Calculations on Ni2AlSb [P4mm] with LDA (VWN) yield a DOS within ~0.2 eV of E$_{F}$ of 0.419 states/eV per atom and an average v$_{F}$ of 4.986 10⁵ m/s.

Calculations on zinc-blende ZnSe [F$\bar{4}$3m] (biaxial ε$_{∥}$ = -2%, (001) plane) with GGA-PBEsol (remark: doubtful) yield a static ε$_{r}$ of 10.1. Experiment gives unstrained ZnSe (F-43m) a static permittivity of 9.12 (300 K).

With GGA-PBEsol, we obtain for CdTa2O6 [C2/m] an average Ta-site bond length (4 nearest neighbors) of 1.915 Å.

With LDA, we obtain for ordered Sn$_{0.5}$Ge$_{0.5}$S [Cmc2$_{1}$] a formation energy per atom of -0.39 eV per atom.

Calculations on B1 titanium monocarbide with GGA-PBEsol (remark: without LO-TO splitting) yield a highest-frequency Γ mode without LO–TO splitting of 543 cm^-1.

With GGA-PBE, we obtain for ordered In$_{0.2}$Ga$_{0.6}$Al$_{0.2}$P [Imm2] a calculated VBM–CBM gap of 1.40 eV.

With HSE06@PBE, we obtain for BeMg3O4 [P3m1] a calculated VBM–CBM gap of 5.68 eV.

With GGA-PBEsol, we obtain for NiSi (nickel monosilicide) [Pmmn] (uniaxial strain ∥ [010]: +1.2%) (remark: without LO-TO splitting) a highest-frequency Γ mode without LO–TO splitting of 415 cm^-1. When NiSi (Pnma) is measured, the highest zone-centre phonon is 398 cm⁻¹ (film, Raman scattering at room temperature).

Calculations on CdMg4S5 [P3m1] with GGA-PBE (remark: doubtful: it includes the strain energy of another functional's geometry) yield a formation energy per atom of -1.28 eV per atom.

With SevenNet-0+D3(BJ) (machine-learned potential), we obtain for a nanosheet of HfSe$_{2}$ (hafnium(IV) selenide) (isotropic in-plane strain of +1.6%) an elastic strain energy of 4.295 meV atom⁻¹ and a mean normal membrane stress (tension positive) of 1.048 N/m.

Calculations on CaHgSnSe3 [P-6] with GGA-PBEsol (remark: doubtful: it relaxed to a cell whose proportions differ from the given one's by over 8%) yield a calculated VBM–CBM gap of 0.00 eV.

With GGA-PBEsol, we obtain for ordered Sc$_{0.2}$Ga$_{0.4}$Al$_{0.4}$N [R3m] (at 5 GPa) a unit-cell parameter a of 3.160 Å, a unit-cell edge length c of 39.07 Å, a crystallographic density D$_{x}$ of 4.547 g cm⁻³, an average nearest-neighbor distance of 1.916 Å, a minimum distance from N to its nearest neighbors of 1.876 Å and a maximum distance from N to its first-shell neighbors of 2.099 Å.